First-principles data

* ordered Si$_{0.75}$Ge$_{0.25}$ (C2, no. 5): DFT-PBEsol maximum phonon frequency at Γ (simulation cell) 494.8 cm-1, mixing enthalpy (reference states: Ge and Si, both in space group P43212) 19.30 meV/atom
* Co$_3$Fe (Pm$\bar{3}$m, no. 221), neutral iron antisite on the cobalt site ($\mathrm{Fe_{Co}}$), supercell size: 32 atoms, chemical potential limit: Co-rich: DFT-PBEsol defect formation enthalpy ΔH$_f$ 0.1 eV
* ordered Ge$_2$Sn$_{0.5}$Si$_{0.5}$N$_4$ (I$\bar{4}$, no. 82): DFT-PBE enthalpy of mixing ΔH$_{mix}$ from the I$\bar{4}$2d end members Ge$_2$SiN$_4$ and Ge$_2$SnN$_4$ 46.55 meV/atom
* SnGeSiN$_4$ (P2$_1$/m, no. 11): PET-OMat-S (machine-learned potential) (remark: without LO-TO splitting) ω$_{max}$(Γ) 935 cm-1
* ZrCoNiSi$_2$ (I$\bar{4}$m2, no. 119): MACE-MPA-0 (machine-learned potential) shear modulus (VRH average) 94.39 GPa, Young's modulus E in the Hill approximation 240.0 GPa, second-order elastic constant C$_{11}$ 281.5 GPa, second-order elastic constant C$_{12}$ 85.98 GPa, second-order elastic constant C$_{13}$ 140.7 GPa, second-order elastic constant C$_{33}$ 285.2 GPa
* Co3NiSi8 (Pmmm): DFT (r2SCAN) density of electronic states g(E) within roughly 0.4 eV on either side of the Fermi level 0.249 states/eV per atom
* V$_2$MoO$_8$ (P2, no. 3): DFT (LDA) conduction-band effective mass 0.72 m0
* SrSO$_3$ (P2$_1$/m, no. 11), vanadium on the sulfur site, 1 of 6 replaced: DFT (r2SCAN) (remark: doubtful: it includes the strain energy of another functional's geometry) substitution energy E$_{sub}$ -1.6 eV
* Co (Fm$\bar{3}$m, no. 225), neutral nitrogen in an interstitial position ($\mathrm{N_{i}}$), 27 atoms/cell: DFT-PBEsol (remark: doubtful) total spin magnetic moment of the cell 40.12 μ_B
* (0 1 0)-oriented In$_3$PSb$_2$ surface (Imm2, no. 44), slab thickness = 20.1 Å: DFT-PBEsol surface formation energy 0.5 J/m^2
* Mg$_2$ZnO$_3$ (P$\bar{3}$m1, no. 164): SCAN computed lowest direct bandgap 3.879 eV
* (0 1 0)-oriented TaW surface (Cmmm, no. 65), slab thickness = 6.9 Å: PET-OMAD-S (machine-learned potential) surface formation energy 3.0 J/m^2
* (1 0 0)-oriented CaMnO$_3$ surface (Pnma, no. 62), slab thickness = 5.4 Å: DFT (r2SCAN) (remark: not the ground state) ionisation energy 5.8 eV
* MoSeTe (P63mc): DFT (LDA) computed lowest direct bandgap 1.199 eV
* V$_5$B$_2$Si T2 phase: DFT (r2SCAN) density of electronic states g(E) within roughly 0.4 eV on either side of the Fermi level 0.429 states/eV per atom
* (0 1 0)-oriented columbite TiO$_2$ surface, slab thickness = 8.4 Å: hybrid DFT (HSE06) computed VBM–CBM gap 4.1 eV [expt.: TiO2 (Pbcn): optical gap = 3.18 eV (nanostructure, roughly, taken as an indirect gap, at an unstated temperature, by EELS and diffuse reflectance, on a nanocrystalline powder)]